{"formula": "In2HfSiO7", "sg": "Cm, No. 8", "case": "under uniaxial strain of +1.6% in the [001] direction, other dimensions fixed", "xc": "evGW@r²SCAN", "calculated E_gap [eV]": 5.44}
{"formula": "Cs3H2F", "sg": "Fmmm, No. 69", "xc": "HSE", "calculated E_gap [eV]": 3.65}
{"formula": "Ba2HfSe4", "sg": "P2_1/m, No. 11", "case": "[100]–[010] shear strain: +1.12%", "xc": "GGA-PBEsol", "calculated E_gap [eV]": 1.92}
{"formula": "cubic strontium titanium oxide", "sg": "Pm-3m, No. 221", "case": "[001]–[110] shear strain: +1.5%", "experiment": "unstrained SrTiO3 (perovskite, Pm-3m): band gap 3.25 eV (ellipsometry)", "xc": "HSE", "calculated E_gap [eV]": 3.29}
{"formula": "Pt5Cu", "sg": "P-62m, No. 189", "xc": "HLE17", "calculated E_gap [eV]": 0.00}
{"formula": "BaBi2N2", "sg": "I4/mmm, No. 139", "xc": "WC", "calculated E_gap [eV]": 0.00}
{"formula": "Fe4CoPt3", "sg": "P4/mmm, No. 123", "xc": "GGA-PBEsol", "calculated E_gap [eV]": 0.00}
{"formula": "Rb2HfClBr5", "sg": "I4mm", "xc": "DD-RSH-CAM", "calculated E_gap [eV]": 5.94}
{"formula": "ordered Cd0.6Zn0.4Te", "sg": "R3m, No. 160", "experiment": "Cd0.6Zn0.4Te (alloy, F-43m): band gap 1.84 eV (film, 4.5 K, exciton photoluminescence plus binding energy)", "xc": "GGA-PBEsol", "calculated E_gap [eV]": 0.68}
{"formula": "ordered Zn0.5Hg0.5Te", "sg": "P2_1/m, No. 11", "xc": "B3LYP", "calculated E_gap [eV]": 1.25}
{"formula": "FeCo2PtN", "sg": "P4/mmm, No. 123", "case": "+1% (001) biaxial strain", "xc": "TPSS", "calculated E_gap [eV]": 0.00}
{"formula": "Mg2ZnSe2Te", "sg": "Cmc21", "xc": "WC", "calculated E_gap [eV]": 2.16}